First-principles data

At the DFT-PBEsol level, Ag2InAu in P4/mmm (remark: without LO-TO splitting) shows a maximum zone-center phonon frequency (no LO-TO splitting) of 154 cm⁻¹. At the DFT-PBE level, AlB2-type NbB2 (+2% uniaxial strain along [11-20]) (remark: without LO-TO splitting) shows a maximum zone-center phonon frequency (no LO-TO splitting) of 773 cm⁻¹. According to DFT-PBEsol, CsCl-type IrGa in Pm-3m (remark: without LO-TO splitting) has a maximum zone-center phonon frequency (no LO-TO splitting) of 179 cm⁻¹. According to DFT-PBEsol, rock-salt YS in Fm-3m, No. 225 (remark: without LO-TO splitting) has a maximum zone-center phonon frequency (no LO-TO splitting) of 299 cm⁻¹. According to PET-OMat-S (machine-learned potential), Ti3Mo3Al2 in R32 (remark: without LO-TO splitting) has a maximum zone-center phonon frequency (no LO-TO splitting) of 311 cm⁻¹. At the DFT-PBEsol level, LiH in Fm-3m, No. 225 (remark: without LO-TO splitting) shows a maximum zone-center phonon frequency (no LO-TO splitting) of 629 cm⁻¹. When it is measured, the highest zone-centre phonon is 590.4 cm⁻¹ (zone-centre TO phonon). According to PET-OMAD-S (machine-learned potential), antifluorite K2O (remark: without LO-TO splitting) has a maximum zone-center phonon frequency (no LO-TO splitting) of 196 cm⁻¹. At the DFT-PBEsol level, hexagonal WC in P-6m2, No. 187 (remark: without LO-TO splitting) shows a maximum zone-center phonon frequency (no LO-TO splitting) of 622 cm⁻¹. According to SevenNet-l3i5 (machine-learned potential), HfTi2C3 in I4/mmm (remark: without LO-TO splitting) has a maximum zone-center phonon frequency (no LO-TO splitting) of 716 cm⁻¹. According to DFT-PBE, β-Sn (remark: without LO-TO splitting) has a maximum zone-center phonon frequency (no LO-TO splitting) of 124 cm⁻¹. In experiments on Sn (I41/amd), the highest zone-centre phonon is 125.1 cm⁻¹ (beta-Sn, body-centred tetragonal, 300 K, Raman scattering). According to DFT-PBE, zinc-blende AlAs (+0.75% biaxial strain in the (110) plane) (remark: without LO-TO splitting) has a maximum zone-center phonon frequency (no LO-TO splitting) of 343 cm⁻¹. In the lab, unstrained AlAs (zinc blende, F-43m) shows a highest zone-centre phonon of 363 cm⁻¹ (Raman). According to DFT-PBEsol, cubic BaF2 (at 2.5 GPa) (remark: without LO-TO splitting) has a maximum zone-center phonon frequency (no LO-TO splitting) of 261 cm⁻¹. In experiments on BaF2 (fluorite, Fm-3m) at ambient pressure, the highest zone-centre phonon is 240.9 cm⁻¹ (single crystal, 300 K, Raman spectroscopy).